DFT results

With rVV10, we obtain for 2H-Se$_2$W (sheared by +4.5% between the [11$\bar{2}$0] and [0001] axes) (remark: without LO-TO splitting) an ω$_{max}$(Γ) of 290 1/cm. When unstrained Se2W (P63/mmc) is measured, the highest zone-centre phonon is 310 cm⁻¹ (resonant Raman scattering). Calculations on Cd$_2$SeTe$_2$Zn [I$\bar{4}$m2] with HSE06 hybrid DFT (remark: without LO-TO splitting) yield an ω$_{max}$(Γ) of 186 1/cm. Calculations on Ag$_3$Pt [Pm$\bar{3}$m] (uniaxially strained by +2% along [001]) with EAM (force field) (remark: without LO-TO splitting) yield an ω$_{max}$(Γ) of 192 1/cm. Calculations on Br$_4$GaHg [P$\bar{1}$] (3 GPa) with PET-MAD-S 1.6+D3(BJ) (machine-learned potential) (remark: without LO-TO splitting) yield an ω$_{max}$(Γ) of 300 1/cm.